DFT results

According to r2SCAN, Mo3W in #129 has a ρ_ph(300 K) in the ab plane of 6.037 μΩ-cm, a ρ_c (phonon-limited, 300 K) of 7.140 μΩ-cm, an e-ph coupling constant of 0.355 and an electronic mean free path at T = 300 K of 13.27 nm. At the r2SCAN level, CuBaGe2 in #166 shows a ρ_ph(300 K) in the ab plane of 26.13 μΩ-cm, a ρ_c (phonon-limited, 300 K) of 42.93 μΩ-cm, an e-ph coupling constant of 0.426 and an electronic mean free path at T = 300 K of 7.576 nm. According to r2SCAN, BaLaPd2Sb2 in P-3m1 has a ρ_ph(300 K) in the ab plane of 17.51 μΩ-cm, a ρ_c (phonon-limited, 300 K) of 1383 μΩ-cm, an e-ph coupling constant of 0.246 and an electronic mean free path at T = 300 K of 12.80 nm. According to r2SCAN, Pt5Ba in #191 has a ρ_ph(300 K) in the ab plane of 22.13 μΩ-cm, a ρ_c (phonon-limited, 300 K) of 15.24 μΩ-cm, an e-ph coupling constant of 0.295 and an electronic mean free path at T = 300 K of 8.060 nm. According to r2SCAN, Ti2AlN in P63/mmc has a ρ_ph(300 K) in the ab plane of 16.14 μΩ-cm, a ρ_c (phonon-limited, 300 K) of 24.25 μΩ-cm, an e-ph coupling constant of 0.280 and an electronic mean free path at T = 300 K of 8.155 nm. Experimentally, Ti2AlN (P63/mmc) has a resistivity of 35.002 μΩ cm (MAX phase, polycrystal, conductivity of a pellet) and a resistivity of 25 μΩ cm (ceramic). According to r2SCAN, Ta3W2Ru in P3m1 has a ρ_ph(300 K) in the ab plane of 9.018 μΩ-cm, a ρ_c (phonon-limited, 300 K) of 9.960 μΩ-cm, an e-ph coupling constant of 0.239 and an electronic mean free path at T = 300 K of 14.34 nm. According to PBEsol, CuRhYSi2 in #119 (at the lattice parameters of YAuCuSi2) has a ρ_ph(300 K) in the ab plane of 37.12 μΩ-cm, a ρ_c (phonon-limited, 300 K) of 19.90 μΩ-cm, an e-ph coupling constant of 0.498 and an electronic mean free path at T = 300 K of 4.440 nm. According to r2SCAN, RuPt in P-3m1 (on the lattice of RuNi) has a ρ_ph(300 K) in the ab plane of 10.25 μΩ-cm, a ρ_c (phonon-limited, 300 K) of 13.34 μΩ-cm, an e-ph coupling constant of 0.599 and an electronic mean free path at T = 300 K of 5.453 nm. At the r2SCAN level, Ru2Cu in I4/mmm shows a ρ_ph(300 K) in the ab plane of 6.051 μΩ-cm, a ρ_c (phonon-limited, 300 K) of 11.60 μΩ-cm and an electronic mean free path at T = 300 K of 10.71 nm. At the r2SCAN level, Pd3CaGe in #99 shows a ρ_ph(300 K) in the ab plane of 11.13 μΩ-cm, a ρ_c (phonon-limited, 300 K) of 7.562 μΩ-cm, an e-ph coupling constant of 0.173 and an electronic mean free path at T = 300 K of 22.92 nm. According to r2SCAN, RuV2 in #164 has a ρ_ph(300 K) in the ab plane of 13.76 μΩ-cm, a ρ_c (phonon-limited, 300 K) of 11.46 μΩ-cm, an e-ph coupling constant of 0.291 and an electronic mean free path at T = 300 K of 11.34 nm. According to PBEsol, PdTeSe in P3m1 has a ρ_ph(300 K) in the ab plane of 18.32 μΩ-cm, a ρ_c (phonon-limited, 300 K) of 23.84 μΩ-cm, an e-ph coupling constant of 0.484 and an electronic mean free path at T = 300 K of 7.215 nm. At the PBEsol level, Al2RhNi in #156 (at the lattice parameters of NiCuAl2) shows a ρ_ph(300 K) in the ab plane of 10.73 μΩ-cm, a ρ_c (phonon-limited, 300 K) of 24.38 μΩ-cm, an e-ph coupling constant of 0.308 and an electronic mean free path at T = 300 K of 7.582 nm. According to r2SCAN, CoLuBN in #129 has a ρ_ph(300 K) in the ab plane of 13.89 μΩ-cm, a ρ_c (phonon-limited, 300 K) of 17.43 μΩ-cm, an e-ph coupling constant of 0.106 and an electronic mean free path at T = 300 K of 22.01 nm. According to PBEsol, ZrCo2Si2 in I4/mmm has a ρ_ph(300 K) in the ab plane of 17.43 μΩ-cm, a ρ_c (phonon-limited, 300 K) of 7.334 μΩ-cm, an e-ph coupling constant of 0.205 and an electronic mean free path at T = 300 K of 10.86 nm. At the r2SCAN level, CoHfP in #189 (remark: doubtful) shows a ρ_ph(300 K) in the ab plane of 162.8 μΩ-cm, a ρ_c (phonon-limited, 300 K) of 159.7 μΩ-cm, an e-ph coupling constant of 0.433 and an electronic mean free path at T = 300 K of 2.092 nm. According to r2SCAN, MoTi3C2As2 in #156 (remark: doubtful) has a ρ_ph(300 K) in the ab plane of 46.82 μΩ-cm, a ρ_c (phonon-limited, 300 K) of 44.60 μΩ-cm, an e-ph coupling constant of 0.164 and an electronic mean free path at T = 300 K of 10.20 nm. According to r2SCAN, Al2VZr in #123 has a ρ_ph(300 K) in the ab plane of 19.53 μΩ-cm, a ρ_c (phonon-limited, 300 K) of 24.48 μΩ-cm, an e-ph coupling constant of 0.441 and an electronic mean free path at T = 300 K of 6.789 nm. At the PBEsol level, In2Ag2MgLa in #164 (at the lattice parameters of SrMgAg2In2) shows a ρ_ph(300 K) in the ab plane of 34.87 μΩ-cm, a ρ_c (phonon-limited, 300 K) of 53.56 μΩ-cm, an e-ph coupling constant of 0.692 and an electronic mean free path at T = 300 K of 4.049 nm. At the PBEsol level, NbVN2 in P3m1 (on the lattice of NbAlN2) shows a ρ_ph(300 K) in the ab plane of 110.3 μΩ-cm, a ρ_c (phonon-limited, 300 K) of 78.45 μΩ-cm, an e-ph coupling constant of 1.275 and an electronic mean free path at T = 300 K of 1.569 nm. At the r2SCAN level, Co3PtSi4 in R3 shows a ρ_ph(300 K) in the ab plane of 46.15 μΩ-cm, a ρ_c (phonon-limited, 300 K) of 42.18 μΩ-cm, an e-ph coupling constant of 0.397 and an electronic mean free path at T = 300 K of 4.134 nm. According to PBEsol, SnPd5Si in #123 has a ρ_ph(300 K) in the ab plane of 14.04 μΩ-cm, a ρ_c (phonon-limited, 300 K) of 10.18 μΩ-cm, an e-ph coupling constant of 0.117 and an electronic mean free path at T = 300 K of 26.12 nm. At the r2SCAN level, Al3RhY3Ge2 in #189 shows a ρ_ph(300 K) in the ab plane of 46.35 μΩ-cm, a ρ_c (phonon-limited, 300 K) of 37.06 μΩ-cm, an e-ph coupling constant of 0.292 and an electronic mean free path at T = 300 K of 8.597 nm. According to r2SCAN, Al3PtY3Si2 in #189 has a ρ_ph(300 K) in the ab plane of 56.69 μΩ-cm, a ρ_c (phonon-limited, 300 K) of 77.77 μΩ-cm, an e-ph coupling constant of 0.683 and an electronic mean free path at T = 300 K of 4.717 nm. According to r2SCAN, AlV2C MAX phase has a ρ_ph(300 K) in the ab plane of 14.12 μΩ-cm, a ρ_c (phonon-limited, 300 K) of 62.04 μΩ-cm, an e-ph coupling constant of 0.361 and an electronic mean free path at T = 300 K of 6.835 nm. Measurements on it find a resistivity of 26 μΩ cm (295 K) and a resistivity of 25 μΩ cm (300 K). At the PBEsol level, Rh in #194 ((0001) in-plane biaxial strain of -1%) shows a ρ_ph(300 K) in the ab plane of 6.848 μΩ-cm, a ρ_c (phonon-limited, 300 K) of 6.116 μΩ-cm, an e-ph coupling constant of 0.390 and an electronic mean free path at T = 300 K of 6.647 nm. Experiment gives unstrained Rh (Fm-3m) a resistivity of 4.5 μΩ cm (273 to 373 K), a resistivity of 4.55 μΩ cm (273 K, electrical conductivity) and an electron–phonon coupling constant of 0.27 (empirical, from tunnelling, Tc and specific heat). According to r2SCAN, Y3GeS2 in #164 has a ρ_ph(300 K) in the ab plane of 36.42 μΩ-cm, a ρ_c (phonon-limited, 300 K) of 36.02 μΩ-cm, an e-ph coupling constant of 0.386 and an electronic mean free path at T = 300 K of 6.419 nm. According to r2SCAN, AuHf4C2As in #187 has a ρ_ph(300 K) in the ab plane of 28.53 μΩ-cm, a ρ_c (phonon-limited, 300 K) of 367.8 μΩ-cm, an e-ph coupling constant of 0.479 and an electronic mean free path at T = 300 K of 5.043 nm. According to r2SCAN, Zn6AgPd2 in #189 has a ρ_ph(300 K) in the ab plane of 8.870 μΩ-cm, a ρ_c (phonon-limited, 300 K) of 16.75 μΩ-cm, an e-ph coupling constant of 0.467 and an electronic mean free path at T = 300 K of 10.43 nm. At the r2SCAN level, Co3Ru3MoTi in #115 shows a ρ_ph(300 K) in the ab plane of 17.05 μΩ-cm, a ρ_c (phonon-limited, 300 K) of 29.46 μΩ-cm, an e-ph coupling constant of 0.465 and an electronic mean free path at T = 300 K of 4.738 nm. According to r2SCAN, Ta2NbIn in P4/mmm has a ρ_ph(300 K) in the ab plane of 24.40 μΩ-cm, a ρ_c (phonon-limited, 300 K) of 45.96 μΩ-cm, an e-ph coupling constant of 0.351 and an electronic mean free path at T = 300 K of 6.146 nm. According to PBEsol, Ni2YGe2 in #139 has a ρ_ph(300 K) in the ab plane of 29.59 μΩ-cm, a ρ_c (phonon-limited, 300 K) of 15.30 μΩ-cm, an e-ph coupling constant of 0.437 and an electronic mean free path at T = 300 K of 5.762 nm.